According to PBE+D3(BJ), ordered RuCl1.5Br1.5 in Pm, no. 6 has a minimum first-shell distance around Ru of 2.359 Å and a maximum first-shell Ru–neighbour separation r_max of 2.497 Å.

According to PET-MAD-S 1.6+D3(BJ) (machine-learned potential), zinc blende ZnS in F-43m, no. 216 has an arithmetic mean of the Voigt and Reuss shear moduli of 34.41 GPa, a Hill-averaged Young's modulus of 89.99 GPa, an elastic stiffness c11 of 105.4 GPa, an elastic stiffness c12 of 64.25 GPa and an elastic stiffness c44 of 48.57 GPa. Experiment gives it a shear modulus of 31.2 GPa (β), a Young's modulus of 75 GPa (zincblende), a C11 of 104.6 GPa (single crystal, 300 K), a C12 of 65 GPa (cubic, single crystal) and a C44 of 46.1 GPa (at room temperature, on a single crystal).

According to DFT (PBE), SnVS4 in Cmmm, no. 65 (remark: doubtful: it includes the strain energy of another functional's geometry) has a ΔHf of -0.40 eV atom⁻¹.

At the DFT (PBE) level, AlRh in P-6m2, no. 187 shows a V/N of 14.4 Å³ per atom.